## gallium orthotantalate (Pna2₁)
HSE12 results
calculated energy band gap: 5.31 eV
experiment: GaTaO4 (P2/c): band gap 4.61 eV (powder, diffuse reflectance)